Calculated properties

Crystal  Symmetry  Case  experiment  Functional  Result
tetragonal Ba3CaF4Cl4  I4mm, No. 107  neutral chlorine vacancy defect (13-fold site), 24-atom cell  -  DFT (PBE)  total spin moment per cell 1 μ_B; maximum spin magnetic moment on a single atom 0.020 μ_B
(1 0 0)-oriented monoclinic SiC surface  C2/m, No. 12  10.0 Å film  SiC (cubic, F-43m): ionisation energy 7 eV (photoemission threshold)  r2SCAN meta-GGA  VBM depth below vacuum 4.34 eV
InSb  -  (110)-cut slab, about 14 Å thick, with P for the outermost Sb  -  DFT-LDA  VBM depth below vacuum 4.87 eV
monoclinic Al3AsP2O12  C2, No. 5  -  -  DFT (PBEsol)  mean interatomic distance between arsenic and its 4 nearest neighbouring atoms 1.706 Å; mean interatomic distance between phosphorus and its 4 nearest neighbouring atoms 1.538 Å
monoclinic HSnPO3  Cc, No. 9  isolated sheet, 1 layer  -  rev-vdW-DF2  cleavage energy E_cl 0.29 J/m2
(0001)-oriented rhombohedral ScInO3 surface  R-3, No. 148  9.6 Å film  -  DFT (PBEsol)  average nearest-neighbor distance ⟨d_NN⟩ 2.054 Å; vertical distance between the film's topmost and bottommost nuclei 7.249 Å; smallest interatomic separation 1.980 Å
Nb3CN2  R32  -  -  DFT-LDA  lattice parameter a 5.110 Å; c-axis lattice parameter 8.497 Å
(10-10)-oriented hexagonal HfCoGa surface  P-62m, No. 189  17.9 Å film  -  DFT (PBEsol)  average nearest-neighbor distance ⟨d_NN⟩ 2.514 Å; vertical distance between the film's topmost and bottommost nuclei 16.21 Å; smallest interatomic separation 2.432 Å
trigonal SnGe6Si  P3m1, No. 156  neutral tin vacancy defect, 32-atom cell  -  r2SCAN meta-GGA  avg. 1NN radial relaxation around the defect (+ outward, − inward) -0.314 Å; maximum host-atom displacement 0.408 Å
tetragonal Pb2MoWO8  I-4, No. 82  -  -  HSE06@PBE  calculated band gap 4.18 eV
2H-MoTe2  P63/mmc, No. 194  isolated sheet, 2 layers  MoTe2 (P63/mmc): electron affinity 4.14 eV (film, 5.6 nm, UPS valence edge combined with the Tauc gap)  DFT-LDA  EA 4.13 eV
CdI2-type MgBr2  -  tellurium on the bromine site, under -0.5% of biaxial strain in the (0001) plane, 1 in 18  undoped MgBr2 (P-3m1): band gap 8.2 eV  PBE+D3  calculated max. energy gap near E_F 3.150 eV; calculated HOMO-LUMO gap 0.000 eV